Computed values

Within SevenNet-0 (machine-learned potential), Cs$_{2}$NaNbOF$_{5}$ (space group I4mm) (remark: without LO-TO splitting) is found to have a highest phonon wavenumber at q = 0 (without LO–TO splitting) of 885 1/cm. Pd$_{4}$Cd$_{3}$ (space group R$\bar{3}$) was studied in DFT-PBEsol (remark: without LO-TO splitting), where its highest phonon wavenumber at q = 0 (without LO–TO splitting) equals 187 1/cm. Pd$_{2}$ZrPb$_{3}$ (space group Fmm2) was studied in PET-OMAD-S (machine-learned potential) (remark: without LO-TO splitting), where its highest phonon wavenumber at q = 0 (without LO–TO splitting) equals 164 1/cm. Within DFT-PBEsol, LiAgGeN$_{2}$ (space group P$\bar{4}$m2) (remark: without LO-TO splitting) is found to have a highest phonon wavenumber at q = 0 (without LO–TO splitting) of 721 1/cm. ordered Sn$_{1.5}$Ge$_{0.5}$N (space group P6$_{3}$/mmc) was studied in MACE-MPA-0 (machine-learned potential) (remark: without LO-TO splitting), where its highest phonon wavenumber at q = 0 (without LO–TO splitting) equals 418 1/cm. Within PET-OMat-S (machine-learned potential), NbMnFe (space group Imma) (remark: without LO-TO splitting) is found to have a highest phonon wavenumber at q = 0 (without LO–TO splitting) of 319 1/cm. Pb$_{3}$BeS$_{4}$ (space group P4/mmm) was studied in PET-MAD-S 1.6 (machine-learned potential) (remark: without LO-TO splitting), where its highest phonon wavenumber at q = 0 (without LO–TO splitting) equals 667 1/cm. Within hybrid DFT (HSE06), Mn$_{2}$N (space group P$\bar{3}$1m) (remark: doubtful; without LO-TO splitting) is found to have a highest phonon wavenumber at q = 0 (without LO–TO splitting) of 484 1/cm. ZnMoO3 (space group R3c) was studied in PET-OMat-S (machine-learned potential) (remark: without LO-TO splitting), where its highest phonon wavenumber at q = 0 (without LO–TO splitting) equals 665 1/cm. Within DFT (r2SCAN), CdRhTe (space group F-43m) (remark: without LO-TO splitting) is found to have a highest phonon wavenumber at q = 0 (without LO–TO splitting) of 143 1/cm. Within MACE-MPA-0 (machine-learned potential), MgGa$_{2}$O$_{4}$ (space group Cmce) (remark: without LO-TO splitting) is found to have a highest phonon wavenumber at q = 0 (without LO–TO splitting) of 661 1/cm. In experiments on MgGa2O4 (alloy, Fd-3m), the highest zone-centre phonon is 744 cm⁻¹ (Raman). Within PET-OMAD-S+D3(BJ) (machine-learned potential), C$_{8}$H$_{12}$N$_{4}$ (space group P$\bar{1}$) (remark: without LO-TO splitting) is found to have a highest phonon wavenumber at q = 0 (without LO–TO splitting) of 3073 1/cm.